formula, space group, case, theory, Debye temperature [K], measured
hcp Zn, #194, -, HSE06, 340, "Debye temperature = 328 K (single crystal, from elastic constants, from low-temperature single-crystal elastic constants)"
PtTe, #166, -, B3LYP, 147, -
rock-salt SmTe, Fm-3m, 4f electrons in the valence, B3LYP, 185, "Debye temperature = 151 K (NaCl type, 298 K, diffraction, X-ray Debye-Waller factors)"
face-centered cubic Ag, -, -, HSE06, 207, Debye temperature = 225 K (fcc)